HSE gives Br-site S (S_Br) in orthorhombic Y3O4Br (Cmcm, No. 63) (1 in 4) a calculated widest band gap in the vicinity of the Fermi level of 3.630 eV, a calculated highest occupied to lowest unoccupied eigenvalue gap of 1.858 eV, a net spin magnetization integrated over the cell of 1 μ_B and a maximum spin magnetic moment on a single atom of 0.810 μ_B. r²SCAN gives a neutral As monovacancy (V_As) (next to 3 Al and 1 Ga) in monoclinic Al4GaP3As2 (Cm, No. 8) (30-atom cell) a calculated widest band gap in the vicinity of the Fermi level of 0.760 eV and a calculated highest occupied to lowest unoccupied eigenvalue gap of 0.237 eV. HSE predicts that Ge-site Al (Al_Ge) in trigonal GeSb4S7 (P-3m1, No. 164) (1 in 4) has a calculated widest band gap in the vicinity of the Fermi level of 0.437 eV and a calculated highest occupied to lowest unoccupied eigenvalue gap of 0.000 eV. MN12-SX gives orthorhombic BaCO3 (Imm2, No. 44) a calculated widest band gap in the vicinity of the Fermi level of 5.544 eV and a calculated highest occupied to lowest unoccupied eigenvalue gap of 5.544 eV. When CaMoO4 (I41/a) is measured, the band gap is 3.87 eV (powder, optical band gap). CAM-B3LYP gives scheelite-type CaMoO4 (I41/a, No. 88) a calculated widest band gap in the vicinity of the Fermi level of 8.067 eV and a calculated highest occupied to lowest unoccupied eigenvalue gap of 8.067 eV. r²SCAN predicts that P-site S (S_P) (next to 1 Al and 3 In) in rhombohedral In2Al5P2As5 (R3m, No. 160) (12.5% S) has a calculated widest band gap in the vicinity of the Fermi level of 1.033 eV and a calculated highest occupied to lowest unoccupied eigenvalue gap of 0.000 eV. HSE gives rhombohedral Ga3AlAs3Sb (R3m, No. 160) a calculated widest band gap in the vicinity of the Fermi level of 0.412 eV and a calculated highest occupied to lowest unoccupied eigenvalue gap of 0.412 eV. Experiment gives MgZnO2 (alloy, P63mc) a band gap of 4.5 eV (film). B3LYP gives a neutral Mg antisite on the Zn site (Mg_Zn) (site 1 of 2) in tetragonal MgZnO2 (P-421m, No. 113) (32-atom cell) a calculated widest band gap in the vicinity of the Fermi level of 4.120 eV and a calculated highest occupied to lowest unoccupied eigenvalue gap of 4.120 eV.